Compound	Space group	Case	Theory	Remark	Calculated electronic band gap [eV]	observed
PdGa$_{2}$F$_{8}$	C2/m	at a pressure of 4 GPa	PBEsol+DMFT	doubtful: the differences between the cells may be largely numerical noise or rounding	4.14	-
LiGaCl$_{4}$	I-4	-	hybrid DFT (HSE06)	-	6.42	-
Hf$_{3}$TaC$_{2}$N$_{2}$	R-3m	-	WC	-	0.00	-
Fe2Mn	C2/m	+3% uniaxial strain along [010], other dimensions held	PBEsol+DMFT	-	0.00	-
CuAlSTe	P1	-	vdW-DF-cx	doubtful: the gap is so narrow that the bands may be crossed or inverted	0.14	-
MgNiZn10	Imm2	-	hybrid DFT (HSE06)	-	0.00	-
ordered GaTe$_{0.5}$Se$_{0.5}$	P3m1	P3m1 ordering, 0% unlike pairs	r²SCANh	-	1.41	GaTe0.5Se0.5 (alloy, monoclinic, C2/m): band gap 1.8 eV (nanostructure, photoluminescence)
BaF2	P4/nmm	-1.5% uniaxial strain along [110]	DD-r²SCANH+SOC	-	11.24	unstrained BaF2 (Fm-3m): band gap 10.5 eV
C$_{4}$H$_{10}$Se	P2$_{1}$	-	DD-r²SCANH	-	6.40	-
C10H12N2	Cc	at 1 GPa	GW (G₀W₀@r²SCAN)	-	4.81	-
ordered Ni$_{3}$In$_{0.5}$Al$_{0.25}$Ga$_{0.25}$	I4/mmm	-	PBEsol+DMFT	-	0.00	-
Cu4CdHgSn2Se4Te4	Amm2	on the lattice of Cu4ZnHgSn2Se4Te4	vdW-DF2	-	0.00	-
GeBiSbTe4	-	2D form, +1.2% biaxial strain in its plane	HSEsol	-	0.44	-
fcc Kr	-	-	HSE06+D3	-	8.65	band gap 11.6 eV (solid, single crystal)
RuCoCu$_{2}$Al$_{2}$	Fmm2	-	hybrid DFT (HSE06)	-	0.00	-
Ti$_{2}$Rh	I4/mmm	uniaxial strain ∥ [001]: +1.5%	DFT (r2SCAN)	-	0.00	unstrained Ti2Rh (phase not stated): band gap 0 eV (a metal, no gap)
NaHgPS4	I-4	-	hybrid DFT (HSE06)	-	3.28	-
ordered Mg$_{0.25}$Cd$_{0.75}$S$_{0.5}$Se$_{0.5}$	R3m	(0001) biaxial strain, ε = +1%	r²SCAN+D4	-	0.62	-
NaTiS$_{2}$	P-3m1	at a pressure of 5 GPa	hybrid DFT (HSE06)	-	0.00	-
SrNbF$_{6}$	Fm-3m	uniaxial strain ∥ [110]: -2.4%	DFT (r2SCAN)	-	0.00	-
C$_{12}$H$_{10}$N$_{2}$Te$_{2}$	P1	-	MN15	-	4.06	-
Cu$_{4}$AsN$_{7}$	R3	-	hybrid DFT (HSE06)	-	0.00	-
Sr$_{2}$Nb$_{2}$O$_{7}$	C2/m	-	B1WC	-	5.48	Sr2Nb2O7 (phase not stated): band gap 3.9 eV (indirect, with tail to 3.4 eV, photoelectrolysis quantum efficiency)
ordered YAgSe$_{0.75}$S$_{0.25}$Te	Pm	+5.4% shear deformation between [001] and [010]	vdW-DF2	-	1.37	-
beta-V$_{2}$O$_{5}$	-	-	B3PW91	-	3.11	V2O5 (Pmmn): band gap 2.1 eV
Zn$_{3}$InAlS$_{6}$	R3	using the Zn$_{3}$InAlSe$_{6}$ cell parameters	GW (G₀W₀@HSE06)	-	3.30	-
U$_{3}$Si	I4/mmm	-	hybrid DFT (HSE06)	-	0.00	U3Si (phase not stated): band gap 0 eV (metallic, no gap)
LaNd$_{2}$SnO	P4/mmm	-	hybrid DFT (HSE06)	-	0.00	-
SnZnSSe	P3m1	(0001) biaxial strain, ε = +3%	DD-RSH-CAM	-	1.30	-
MgMoO$_{4}$	C2/c	-	hybrid DFT (HSE06)	-	4.15	MgMoO4 (C2/m): band gap 4.97 eV (single crystal, optical absorption edge)
La$_{3}$Co$_{2}$NiSn$_{3}$	P-62m	-	DFT (r2SCAN)	-	0.00	-
AuFeClBr3	P1	-	BLYP	-	0.62	-